Calculated properties

Compound; Symmetry; System; measured; Functional; Remark; Result
CuSrAs; P63/mmc; (11-20) slab, 4.2 Å thin film; -; r²SCAN+SOC; -; VBM depth below vacuum 3.54 eV
ordered SrTe0.2Se0.8; I4/mmm; -; -; r²SCANh; -; computed energy gap 2.88 eV
Pd4LaP2; P42/mnm; N_i^0, 28-atom cell, μ_i = μ_i(pure element); -; r²SCAN+D3(BJ); -; formation energy E_f 0.27 eV
AgNiMg2; Fm-3m; (110) slab, 4.5 Å thin film; -; EAM (force field); -; surface energy per unit area 0.51 J/m2
ordered Si0.5Sn0.5; Fmmm; (001) slab, 11.0 Å thick hydrogen-passivated film; -; HSE06; -; CBM depth below vacuum 3.89 eV
ordered Ge0.375Si0.625; I-42m; -; -; SevenNet-l3i5 (machine-learned potential); -; atomic volume 21.6 Å³ per atom
MgTi5; P-6m2; (11-20) surface, 7.3 Å film; -; PET-OMat-S (machine-learned potential); -; surface energy per unit area 1.57 J/m2
Al2CuIr2CrZr2; P-4m2; -; -; r2SCAN; -; "DOS near E_F (about ±0.4 eV) 0.313 states/eV per atom; spin polarization near the Fermi level 51.25 %; largest atomic spin magnetic moment 3.315 μ_B"
Zr3Sn; Pm-3m; (111) surface, 7.6 Å film; -; HSE06; doubtful: it includes the strain energy of another functional's geometry; surface energy per unit area 1.53 J/m2
Fe3Ti2Ge2; R3m; Os_Fe (site 2 of 3), 1 out of 12; -; PBEsol; -; "DOS near E_F (about ±0.4 eV) 0.852 states/eV per atom; spin polarization near the Fermi level -37.76 %; total spin magnetic moment of the cell 5.742 μ_B; largest atomic spin magnetic moment 1.291 μ_B"
Mo3NbS3Se5; Cm; Bi_Se (site 3 of 5), 1 out of 10; -; SevenNet-0 (machine-learned potential); doubtful: it includes the strain energy of another functional's geometry; substitution energy 1.55 eV
Co5Fe2Ge; Pbam; (100) slab, 4.9 Å thin film; -; PBEsol; -; surface energy per unit area 2.61 J/m2
Pd2AsTe; P21/c; -; -; vdW-DF-cx; doubtful: it includes the strain energy of another functional's geometry; formation enthalpy -0.31 eV per atom
CdZnSSe; Pm; neutral Se-on-S antisite (site 2 of 4), 32-atom cell; Cd0.5Zn0.5S0.5Se0.5 (wurtzite, P63mc): band gap = 2.43 eV (film, 300 K, optical transmission); DSH; -; "computed largest gap near E_F 2.360 eV; computed energy of the lowest unoccupied state relative to the highest occupied state 2.360 eV"
Sn3Ti5; P63/mcm; Lu_Sn, 1 out of 12; -; PBEsol; -; DOS near E_F (about ±0.4 eV) 0.989 states/eV per atom
Rh4InSe8; I-4m2; Te substituting for Se (4-fold site), 1 in 16; -; PET-OMat-S (machine-learned potential); -; substitution energy 0.32 eV
InIr; C2/m; -; -; r²SCAN+SOC; -; computed energy gap 0.00 eV
rubidium calcium chloride; R3c; Ca_Rb^0, 40-atom supercell; -; HSE06; -; "computed largest gap near E_F 5.497 eV; computed energy of the lowest unoccupied state relative to the highest occupied state 0.686 eV; total spin magnetic moment of the cell 1 μ_B; largest atomic spin magnetic moment 0.157 μ_B"
HfP2S6; Fdd2; Si substituting for P, 1 in 8; -; optB88-vdW; doubtful: it includes the strain energy of another functional's geometry; substitution energy 0.06 eV
Cd4Ac4As3PO4; I4mm; -; -; r2SCAN; -; atomic volume 22.0 Å³ per atom
ZnTi2N MAX phase; -; Au_Ti, 1 out of 16; -; SOGGA11; -; DOS near E_F (about ±0.4 eV) 0.547 states/eV per atom
GaIr2W; P4/mmm; (110) slab, 6.0 Å thin film; -; LDA; -; DOS near E_F (about ±0.2 eV) 0.836 states/eV per atom
SnCd2Cs2Te4; C2/m; -; -; PBEsol; -; "transverse acoustic velocity v_T in polycrystalline form 1.477 km/s; elastic-constant Debye temperature T_D 146.9 K"
ordered In0.25Al0.625Ga0.125Se0.5S0.5; Cm; -; -; PET-OMAD-S+D3(BJ) (machine-learned potential); -; formation enthalpy -0.65 eV per atom
Cu4TiTe4; I-42m; neutral Li interstitial, 36-atom cell, from the pure elements; -; HSE06; doubtful: it includes the strain energy of another functional's geometry; formation energy E_f -0.21 eV
Li4GeO4; Cmcm; -; volume = 9.60 Å³/atom (diffraction); MACE-MPA-0 (machine-learned potential); -; atomic volume 10.1 Å³ per atom
rhombohedral perovskite lanthanum gallate; -; Ge_Ga, 1 out of 6; -; PET-OMat-S+D3(BJ) (machine-learned potential); -; substitution energy 1.26 eV
VWRu; P4/nmm; (100) surface, 4.5 Å film; -; rev-vdW-DF2; -; magnetization M 0.15 Bohr magnetons per atom
ilmenite-type zinc metastannate; R-3; Be_Zn, 1 out of 8; -; r2SCAN; -; "unit cell dimension a 5.271 Å; lattice constant c 14.14 Å; average nearest-neighbor distance at the 6-coordinate dopant site 2.279 Å; change in average atomic volume -0.492 %"
NbHfN2; Pbcm; (110) slab, 8.0 Å thin film; -; HSE06; -; DOS near E_F (about ±0.2 eV) 0.342 states/eV per atom
PbIn2Br6; R3; Cu_i^0, 36-atom supercell; -; r2SCAN; -; maximum change in position of a host atom 0.450 Å
TiRbSe2; C2/c; (001) slab, 11.0 Å thin film; -; r²SCAN+rVV10; doubtful: it includes the strain energy of another functional's geometry; surface energy per unit area 0.71 J/m2